First-principles data

1. cubic Au6MgAl (Fm-3m): DFT (r2SCAN) density of states within about 0.2 eV of the Fermi level 0.294 states/eV per atom
2. rhombohedral CdHg3ZnSe5 (R3m): DFT (r2SCAN) formation energy -0.45 eV/atom
3. monoclinic InAl2As2Sb (Cm): MACE-MPA-0 (machine-learned potential) volume 27.2 Å³/atom
4. half-Heusler MgPtSb (F-43m): hybrid DFT (HSE06) theoretical band gap 0.00 eV
5. monoclinic Nb6C2ON3 (Cm), under biaxial strain of +1.2% in the (001) plane: DFT (r2SCAN) lattice constant a 10.69 Å, lattice constant b 5.928 Å, lattice constant c 5.187 Å, density 7.441 g/cm³, mean distance to the nearest neighbour 2.093 Å, shortest distance from C to its first shell of neighbours 2.074 Å
6. Ba5Ta4O15 (P-3m1), -0.8% uniaxial strain along [1-100]: hybrid DFT (HSE06) (remark: without LO-TO splitting) highest zone-center phonon 881 cm-1
7. orthorhombic Ru2O3 (Immm): hybrid DFT (HSE06) volume 10.9 Å³/atom
8. chalcopyrite CuBS2, uniaxial strain ∥ [110]: -1%: DFT (r2SCAN) volume 14.0 Å³/atom
9. hexagonal MnCoGe (P63/mmc), +3% uniaxial strain along [11-20]: DFT (r2SCAN) lattice constant c 5.298 Å, density 8.014 g/cm³, mean distance to the nearest neighbour 2.442 Å, shortest distance from Co to its first shell of neighbours 2.339 Å, longest distance from Co to its first shell of neighbours 2.737 Å, mean transverse strain -0.845 % [experimental value: MnCoGe (hexagonal Ni2In-type, P63/mmc): a = 4.087, c = 5.316 Å (X-ray diffraction)]
10. tetragonal Pt2CuAu (I4/mmm): hybrid DFT (HSE06) density of states within about 0.2 eV of the Fermi level 0.449 states/eV per atom, mean Fermi velocity 6.341 10⁵ m/s
11. rhombohedral YAuSe2 (R-3m): PET-OMat-S (machine-learned potential) shear modulus (Hill average) 8.16 GPa, Young's modulus (Hill average) 23.09 GPa, elastic constant C11 50.96 GPa, elastic constant C12 24.89 GPa, elastic constant C13 44.37 GPa, elastic constant C33 148.9 GPa
12. alpha-ThSi2-type LaGe2: DFT (r2SCAN) density 6.525 g/cm³, mean distance to the nearest neighbour 2.793 Å, lattice constant a 4.302 Å, lattice constant c 15.63 Å, mean distance from the Ge site to its 3 nearest neighbours 2.545 Å [experimental value: density = 7.059 g/cm³ (α-ThSi2 type, pycnometric), a = 4.321, c = 14.209 Å (α-ThSi2 type)]
13. K2AgSbO4 (I-4), -2% biaxial strain in the (001) plane: DD-r²SCANH theoretical band gap 3.83 eV
14. orthorhombic CdBe3S3Se (Pmm2), uniaxial strain ∥ [100]: -1.5%: TASK theoretical band gap 3.83 eV
15. monoclinic BiPSe2I2 (Pm): DFT (r2SCAN) hole mass (harmonic mean over directions) 0.836 m_e
16. AgSbS (C2/m): DFT-LDA (remark: doubtful: it relaxed to a cell whose proportions differ from the given one's by over 8%; without LO-TO splitting) highest zone-center phonon 266 cm-1
17. tetragonal Co2Ni4AlGe5 (I4/mmm): LDA+SOC magnetic moment 0.05 μB/atom
18. trigonal TaWSe2Te2 (P3m1), (0001) plane strained biaxially by +1%, remaining dimensions unchanged: DFT (r2SCAN) density of states within about 0.2 eV of the Fermi level 0.478 states/eV per atom
19. orthorhombic Nb4Mo3Pt (Pmmm): MACE-MPA-0 (machine-learned potential) volume 16.9 Å³/atom
20. monoclinic Ag2ZnSiSe2S2 (C2): r²SCANh energy of mixing from Ag2ZnSiSe4 and Ag2ZnSiS4 in the I-4 structure 4.635 meV/atom
21. monoclinic Ba3SrBe2As4 (Cm): PET-MAD-S 1.6 (machine-learned potential) bulk modulus 39 GPa
22. cubic Au2Sb (Fm-3m): r²SCAN+D3(BJ)-ATM formation energy 0.11 eV/atom
23. tetragonal KCaP (P4/nmm): rMGGAC theoretical band gap 1.35 eV
24. tetragonal CdHgZn2Se4 (P-42m): PBEsol+D3(BJ) (remark: doubtful: it includes the strain energy of another functional's geometry) formation energy -0.43 eV/atom